First-principles data

1. TiWO4 (Pc): SevenNet-l3i5 (machine-learned potential) mean atomic volume 10.8 Å3/atom
2. β-Si3N4 (P63/m), +0.8% biaxial strain in the (11-20) plane: PET-OMAD-S (machine-learned potential) mean atomic volume 10.6 Å3/atom [experimental value: unstrained Si3N4 (P63/m): volume 10.39 Å³/atom (150 K, diffraction)]
3. WMo3 (P2/m): PBEsol mean atomic volume 15.4 Å3/atom
4. PbSi5N8 (R-3m), under biaxial strain of +1.5% in the (0001) plane: GFN1-xTB (tight binding) mean atomic volume 10.0 Å3/atom
5. ordered Ga0.5Al0.5Sb (P-4m2): PBE mean atomic volume 30.1 Å3/atom
6. ordered AlAs0.5Sb0.5 (R3m): PBE mean atomic volume 26.8 Å3/atom
7. GeBiAsTe4 (I-4m2): PBEsol mean atomic volume 29.6 Å3/atom
8. Li2Zr2MnF14 (C2/m): PBE+U mean atomic volume 13.8 Å3/atom
9. ordered Hf0.2Zr0.8O2 (I4/mmm), under biaxial strain of -1.5% in the (001) plane: PBEsol mean atomic volume 10.5 Å3/atom
10. Cu3Co (P4/mmm): PBEsol mean atomic volume 11.2 Å3/atom
11. FeCoPtNi (Pmmm), under 3 GPa: EAM (force field) mean atomic volume 11.5 Å3/atom
12. AlBNAs (R3m), -2.25% biaxial strain in the (10-10) plane: PET-OMat-S (machine-learned potential) mean atomic volume 12.2 Å3/atom
13. PdN6H12O4 (C2/m), under biaxial strain of +3.6% in the (001) plane: r²SCAN+rVV10 mean atomic volume 8.9 Å3/atom
14. Ag (metallic silver): GFN1-xTB (tight binding) mean atomic volume 18.9 Å3/atom [experimental value: volume 17.05 Å³/atom (293 K, diffraction)]
15. TiGe2O6 (C2), uniaxial strain ε = -1.5% along [001]: PBEsol mean atomic volume 15.1 Å3/atom
16. MgCo3Ge2O8 (P-3m1): PBE+U mean atomic volume 11.4 Å3/atom
17. IrCu (P-6m2), uniaxial strain ε = -2.25% along [1-100]: PET-MAD-S 1.6 (machine-learned potential) mean atomic volume 13.1 Å3/atom
18. Fe5Co2PtNi2 (P4/mmm), under 6 GPa: EAM (force field) mean atomic volume 11.2 Å3/atom
19. TiNiSi2 (P4/mmm), -1.5% biaxial strain in the (001) plane: PBE mean atomic volume 12.6 Å3/atom
20. Ag2Cu3InSn2 (Pm), under biaxial strain of +2% in the (100) plane: PBE mean atomic volume 19.0 Å3/atom
21. MgAu3 (Cmmm): PBE mean atomic volume 17.7 Å3/atom [experimental value: MgAu3 (Cmcm): volume 16.92 Å³/atom (diffraction)]
22. Ti4NbN5 (I4/m), under biaxial strain of -1.5% in the (001) plane: GFN1-xTB (tight binding) mean atomic volume 8.4 Å3/atom
23. MnPtS2 (P-3m1): LDA (remark: not the ground state) mean atomic volume 14.2 Å3/atom
24. TmCr5Ga7 (Imm2): PBE mean atomic volume 15.0 Å3/atom